r2SCAN meta-GGA gives TiSe3 (space group Cmcm) (at 1 GPa) a density of states within about 0.2 eV of the Fermi energy of 0.093 states/eV per atom.
r2SCAN meta-GGA gives B1 indium phosphide (at a pressure of 1 GPa) an atomic volume of 20.5 A^3/atom. In the lab, InP (F-43m) at ambient pressure shows a volume of 25.27 Å³/atom (diffraction).
HSE06 hybrid DFT gives ScV₂ (space group P6/mmm) ((0001) biaxial strain, ε = +1%) a calculated bandgap energy of 0.00 eV.
PET-OMat-S (machine-learned potential) predicts that Ru₃Cu₂Si₅ (space group R3̄m) has a formation energy from the elements of -0.15 eV per atom.
r2SCAN meta-GGA predicts that brownmillerite Sr₂In₂O₅ (-1.5% strain along [010], no Poisson relaxation) has an energy relative to the unstrained structure of 2.317 meV/atom and a tension-positive uniaxial stress of -2.841 GPa.
OFR2 gives Fe₃Si₂ (space group R3̄m) ((0001) biaxial strain, ε = -1.5%) a magnetization M of 0.98 μB/atom.
MACE-MPA-0 (machine-learned potential) predicts that Ag₂CuPS₄ (space group Ama2) has a bulk elastic modulus of 55 GPa.
PBEsol+U predicts that MgMnO₃ (space group Cmcm) (remark: not the ground state) has a magnetization M of 0.60 μB/atom.
HSE06+D3 predicts that C₈H₆N₂S₆ (space group P2₁/c) (at a pressure of 2 GPa) has a calculated direct gap Eg,dir of 1.188 eV.
evGW0@PBEsol predicts that C₈H₄N₂S₂ (space group P2₁/c) has a calculated bandgap energy of 5.19 eV.
HSE06 hybrid DFT predicts that Ni3Si (space group Pm-3m) (+2% biaxial strain in the (110) plane, other dimensions held) has a density of states within about 0.2 eV of the Fermi energy of 0.343 states/eV per atom, an average vF of 1.872 10⁵ m/s, an energy relative to the unstrained structure of 13.49 meV/atom and a ⟨σ∥⟩ (tension positive) of 9.843 GPa.
DFT-LDA gives Ta₂MoSe₂Te₄ (space group P3m1) (remark: doubtful: it includes the strain energy of another functional's geometry) a formation energy from the elements of -0.38 eV per atom.
r2SCAN meta-GGA predicts that CrMoN2 (space group P4/mmm) (at 3 GPa) (remark: doubtful) has a density of states within about 0.2 eV of the Fermi energy of 0.482 states/eV per atom, an average vF of 4.550 10⁵ m/s, a spin polarization ratio near the Fermi energy of -14.66 % and a largest single-site spin moment (m_max) of 2.673 Bohr magnetons.
DFT-LDA gives MoMnIrGe (space group F-43m) (+2% uniaxial strain along [001], other dimensions held) an orbital magnetic moment of the most magnetic element of 0.066 Bohr magnetons, an energy relative to the unstrained structure of 5.809 meV/atom and a tension-positive uniaxial stress of 6.776 GPa.
PBEsol+DMFT predicts that Fe₈GaC₄ (space group I4/m) has a largest paramagnetic-state d-shell local moment at long times of 0.960 Bohr magnetons, a max. d-shell μ_inst of 1.966 Bohr magnetons and a mass enhancement factor of 2.152.
r2SCAN+D3(BJ) gives C₂₈H₁₆N₂ (space group C2/c) (at a pressure of 1.5 GPa) an atomic volume of 9.1 A^3/atom. Measurements on C28H16N2 (C2/c) at ambient pressure find a volume of 10.38 Å³/atom (190 K, diffraction).
r2SCAN meta-GGA predicts that Y2InAlN4 (space group C2/m) has an average distance from the In site to its 6 nearest neighbors of 2.336 angstrom.
PET-MAD-S 1.6 (machine-learned potential) predicts that double perovskite Ca₂LaNbO₆ (under uniaxial strain of +1% in the [001] direction) has an atomic volume of 13.9 A^3/atom.
r2SCAN meta-GGA gives LaZrAgN (space group Cmcm) ((100) biaxial strain, ε = +1%) a density of states within about 0.2 eV of the Fermi energy of 0.514 states/eV per atom, an energy relative to the unstrained structure of 2.263 meV/atom and a ⟨σ∥⟩ (tension positive) of 1.964 GPa.
r2SCAN meta-GGA predicts that Pt₃Au₅ (space group Cmmm) has a calculated density of 19.56 g cm⁻³, an average nearest-neighbor distance ⟨dNN⟩ of 2.824 angstrom, a lattice parameter a of 8.137 angstrom, a length of lattice vector b of 8.311 angstrom, a lattice constant c of 3.942 angstrom and an average distance from the Au site to its 12 nearest neighbors of 2.870 angstrom.
DFT-LDA gives TiNi₂Zn (space group P4/mmm) a density of states within about 0.2 eV of the Fermi energy of 0.818 states/eV per atom, an average vF of 3.068 10⁵ m/s, an isotropic shear modulus μ (Hill approximation) of 55.17 GPa, an aggregate Young's modulus Y (VRH) of 151.7 GPa, an elastic stiffness coefficient c11 of 227.7 GPa and an elastic stiffness coefficient c12 of 198.2 GPa.
DD-RSH-CAM predicts that NaMgSbCl₆ (space group P312) has a calculated direct gap Eg,dir of 5.224 eV.
DFT (PBEsol) gives In₂MnZnF₆ (space group Fm3̄m) (under uniaxial strain of -2% in the [110] direction) a largest single-site spin moment (m_max) of 4.522 Bohr magnetons, a magnetocrystalline anisotropy energy E_MCA (positive favors an easy axis) of 0.000 meV/atom, a magnetocrystalline anisotropy constant K (K > 0 for an easy axis) of -0.002 MJ/m³, an orbital magnetic moment of the most magnetic element of 0.000 Bohr magnetons, an energy relative to the unstrained structure of 1.328 meV/atom and a tension-positive uniaxial stress of -1.298 GPa.
PET-OMat-S (machine-learned potential) gives YMnFeSi₂ (space group F222) (F222 ordered phase) an aggregate shear-wave velocity VS of 3.390 km s⁻¹ and an elastic-constant Debye temperature TD of 453.4 K.